Calculated properties

We ran r2SCAN meta-GGA on A15 Mo3Si and found that its volume is 14.6 Å³ per atom. In experiments on it, the volume is 14.61 Å³/atom (diffraction).
We ran r2SCAN+D4 on SbOF in Pca21 and found that its density is 5.48 g/cm³.
When Hf6Cu8Be15 in Fm-3m, No. 225 is calculated with r2SCAN meta-GGA, the formation energy is -0.28 eV per atom.
We ran r2SCAN meta-GGA on OsAsTe in P2_1/c, No. 14 (remark: without LO-TO splitting) and found that its highest zone-center phonon is 307 cm⁻¹.
We ran HSE06 hybrid DFT on Cs2PdCl4F in Cmmm and found that its computed least direct gap is 1.57 eV.
We ran r2SCAN meta-GGA on Ca2PdB2N2 in Immm, No. 71 and found that its volume is 13.8 Å³ per atom.
When HfS3 in P2_1/m, No. 11 (temperature: 600, doping: 21) is calculated with r2SCAN's bands with HSE06's correction to the gap (with spin-orbit coupling), the computed band gap with spin-orbit coupling, negative for an overlap is 1.96 eV.
We ran r2SCAN meta-GGA on NaSbS2 in P2/c and found that its volume is 23.8 Å³ per atom. Measurements on NaSbS2 (P-1) find a volume of 23.95 Å³/atom (diffraction).
We ran r2SCAN meta-GGA on Tc2Al2Ge in P3m1 and found that its formation energy is -0.12 eV per atom.
When HgZnBe2Te4 in I-4, No. 82 is calculated with r2SCAN+rVV10, the magnetic moment is 0.00 μB per atom.
We ran optB86b-vdW on Bi(NH2)S in Immm, No. 71 and found that its magnetic moment is 0.00 μB per atom.
We ran HSE06 hybrid DFT on YGaSb2O8 in P2/c and found that its formation energy is -2.04 eV per atom.
When Ba2BiBrCl6 in Imm2, No. 44 is calculated with HSE06 hybrid DFT, the computed band gap is 3.00 eV.
When Y3Pd2Pt4In3 in C2/m, No. 12 (wavelength: 633, thickness: 10) is calculated with PBEsol, for the best-conducting or the mean polarisation (remark: above a zero of ε1 at 2.49 eV that is too damped to count), the energy of the lowest plasmon for the best-conducting or the mean polarisation is 12.13 eV.
When Sr2(CO3)(SeO3) in P2_1/m, No. 11 is calculated with r2SCAN meta-GGA, the formation energy is -2.24 eV per atom.
We ran r2SCAN meta-GGA on NaVMoO6 in P3, No. 143 and found that its volume is 12.4 Å³ per atom.